compound & symmetry & case & measured & method & remark & result \\
\hline
rock salt InN & Fm$\bar{3}$m & - & InN (P63mc): Debye temperature = 660 K (calorimetric, fit over narrow temperature range, heat capacity Debye fit) & PET-MAD-S 1.6 (machine-learned potential) & - & G$_{VRH}$ 105.7 GPa; E$_{Hill}$ 266.7 GPa; ν$_{VRH}$ 0.262; longitudinal wave velocity of the polycrystalline aggregate 6.209 km s⁻¹; speed of sound (shear waves, polycrystal) 3.527 km s⁻¹; Θ$_{D}$ (elastic) 501.8 K \\
tetragonal Fe2 Mg1 O4 & I4$_{1}$/amd & - & Fe2 Mg1 O4 (P4122): volume = 9.98 Å³/atom (diffraction) & SevenNet-l3i5 (machine-learned potential) & doubtful & mean atomic volume 11.1 Å3/atom \\
rhombohedral Bi2 Te3 & R$\bar{3}$m & -1.6% biaxial strain in the (0001) plane & - & LDA & - & lowest optical-branch frequency at the BZ center (negative for an imaginary mode) 43.46 cm⁻¹ \\
HfSi4C3Ge2 & R3m & - & - & rev-vdW-DF2 & - & density ρ 5.490 g/cc; mean nearest-neighbour (NN) spacing 2.102 angstrom; unit-cell parameter a 3.069 angstrom; length of lattice vector c 52.52 angstrom; average distance from the Hf site to the atoms in its nearest-neighbour shell 2.169 angstrom \\